DFT results

## CuLaOS (P4/nmm, tetragonal)
AM05 results
volume: 16.3 Å³/atom
experiment: volume = 17.00 Å³/atom (diffraction)

## AsNbPTa (Imm2, orthorhombic), -2.4% biaxial strain in the (010) plane
PBEsol results
volume: 15.9 Å³/atom

## Si₁₁Sn (C222, orthorhombic)
PBEsol results
volume: 16.1 Å³/atom

## GaInO₆Zn₃ (R3m, rhombohedral), +2.4% biaxial strain in the (0001) plane
LDA results
volume: 11.8 Å³/atom

## CGeLi₄O₆ (C2, monoclinic)
r²SCAN+rVV10 results
volume: 9.6 Å³/atom

## AsCd₂Cl (R3̄m, rhombohedral)
PET-OMat-S (machine-learned potential) results
volume: 24.7 Å³/atom

## α-Cr
PBEsol results
remark: doubtful
volume: 11.0 Å³/atom
experiment: volume = 11.99 Å³/atom (diffraction)

## Hg₂O₇Re₂ (Fd3̄m, cubic)
PET-OMat-S (machine-learned potential) results
volume: 13.1 Å³/atom

## Li₂O₃Si (Cmc2₁, orthorhombic), -1.2% biaxial strain in the (001) plane
PBEsol results
volume: 9.7 Å³/atom
experiment: unstrained Li2O3Si (Cmc21): volume = 9.83 Å³/atom (298 K, diffraction)

## Co₆MoTi (P6̄m2, hexagonal), +1.2% biaxial strain in the (0001) plane
MACE-MPA-0 (machine-learned potential) results
volume: 11.8 Å³/atom

## C₃TaTiW (C2/c, monoclinic)
PET-OMat-S (machine-learned potential) results
volume: 10.6 Å³/atom

## I₂InP₂V (P6̄m2, hexagonal), -0.5% biaxial strain in the (0001) plane
PBE+D3(BJ) results
volume: 24.9 Å³/atom

## BaO₆PbSn₂ (Amm2, orthorhombic)
vdW-DF-C09 results
volume: 14.3 Å³/atom

## NbO₄Y (P2₁, monoclinic)
PBEsol results
volume: 11.8 Å³/atom
experiment: NbO4Y (C2/c): volume = 12.36 Å³/atom (diffraction)

## GePbO2 (P4mm), at 3 GPa
PBEsol results
volume: 15.0 Å³/atom

## xifengite (Fe₅Si₃), -2.4% biaxial strain in the (0001) plane
PBEsol results
volume: 10.6 Å³/atom
experiment: unstrained Fe5Si3 (P63/mcm): volume = 11.58 Å³/atom (diffraction)